When La4PtO5 in P-3m1 is calculated with DFT (PBE), the volume is 18.4 Å³ per atom.

We ran r2SCAN meta-GGA on Zr4N3 in I4/mmm and found that its volume is 13.8 Å³ per atom.

Measurements on NaUO3 (Pnma) find a volume of 14.14 Å³/atom (diffraction). We ran r2SCAN meta-GGA on NaUO3 in Im-3 and found that its volume is 14.4 Å³ per atom.

In the lab, NaMgF3 (Pnma) shows a volume of 11.23 Å³/atom (225 K, diffraction). When NaMgF3 in P4/mbm is calculated with r2SCAN meta-GGA, the volume is 11.3 Å³ per atom.

We ran r2SCAN meta-GGA on CsMnO2 in I-42d and found that its volume is 18.8 Å³ per atom.

We ran r2SCAN+rVV10 on Cr3Si11O16Se9 in C2/m and found that its volume is 17.6 Å³ per atom.

Experimentally, K3Sb (Fm-3m) has a volume of 38.29 Å³/atom (diffraction). We ran DFT (PBE) on cubic K3Sb and found that its volume is 39.1 Å³ per atom.

When Pt3As2P4 in Pbca is calculated with r2SCAN meta-GGA, the volume is 16.4 Å³ per atom.

When TlK in R3m is calculated with r2SCAN meta-GGA, the volume is 44.8 Å³ per atom.

We ran r2SCAN meta-GGA on Al3Fe2NaO9 in P-3 and found that its volume is 9.6 Å³ per atom.

When Tc2TiBa3O9 in P4/mmm is calculated with r2SCAN meta-GGA, the volume is 13.0 Å³ per atom.

We ran r2SCAN meta-GGA on AuPdNa in Imma and found that its volume is 19.0 Å³ per atom.

We ran r2SCAN meta-GGA on Ru3NpB2 in P6/mmm and found that its volume is 13.0 Å³ per atom.

In the lab, S (Fddd) shows a volume of 25.78 Å³/atom (diffraction). We ran r2SCAN+D4 on S in P3121 and found that its volume is 25.4 Å³ per atom.

When InLuN2 in R-3m is calculated with r2SCAN meta-GGA, the volume is 13.0 Å³ per atom.

Experimentally, Au3Ca5 (I4/mcm) has a volume of 27.83 Å³/atom (diffraction). We ran r2SCAN meta-GGA on Au3Ca5 in I4/mcm and found that its volume is 27.7 Å³ per atom.

When GaMn2LiO6 in P31c is calculated with r2SCAN+U, the volume is 9.3 Å³ per atom.

We ran DFT (PBE) on Mn2CoK2S4 in C222 and found that its volume is 22.1 Å³ per atom.

When YLiB4 in Cmmm is calculated with r2SCAN meta-GGA, the volume is 10.2 Å³ per atom.

In experiments on CrNa2Cl4 (P21/c), the volume is 22.69 Å³/atom (diffraction). We ran DFT (PBE) on CrNa2Cl4 in Pbam and found that its volume is 23.4 Å³ per atom.

When Fe4MnCoO8 in C2/m is calculated with r2SCAN+U, the volume is 10.8 Å³ per atom.

We ran r2SCAN meta-GGA on Li9Cr2N7 in R3 and found that its volume is 9.8 Å³ per atom.

When RaTe2 in I4/mcm is calculated with r2SCAN+rVV10, the volume is 41.3 Å³ per atom.

When MgBi2Se2S2 in R-3m is calculated with HSE06+D3, the volume is 23.7 Å³ per atom.